First-principles data

1. B4PN3 (space group P-43m): AM05 calculated minimum vertical band gap 1.476 eV
2. ordered Mg0.5Zn0.5O (space group R-3m), uniaxially strained by +2% along [1-100]: DFT (PBE) E(ε) − E(0) 2.486 meV atom⁻¹, uniaxial stress (+ tensile, − compressive) 4.130 GPa
3. Sn2VS6 (space group P-3m1): PBE+D3(BJ) magnetic moment per atom 0.11 μB per atom
4. NbTaAl2N4O2 (space group P1): GLLB-SC calculated minimum vertical band gap 4.926 eV
5. alpha-GeS: DFT-LDA calculated band-gap energy 0.77 eV; vs measured: band gap = 1.59 eV (single crystal, room-temperature absorption)
6. hexagonal La2O3 (space group P-3m1), (0001) biaxial strain, ε = -3%: HSE06@PBE calculated minimum vertical band gap 5.810 eV; vs measured: La2O3 (C-form, Ia-3): optical gap = 5.6 eV (film, onset of strong absorption, UV absorption edge)
7. ordered W0.5Mo0.5O3 (space group Pmn21), (010) plane strained biaxially by +2%, remaining dimensions unchanged: r2SCAN+rVV10 harmonic average of the effective mass of holes over crystal directions 1.912 mₑ, E(ε) − E(0) 9.338 meV atom⁻¹, ⟨σ∥⟩ (tension positive) 6.139 GPa
8. AlGa6As3Sb4 (space group R3m): PET-OMat-S (machine-learned potential) formation energy per atom -0.20 eV atom⁻¹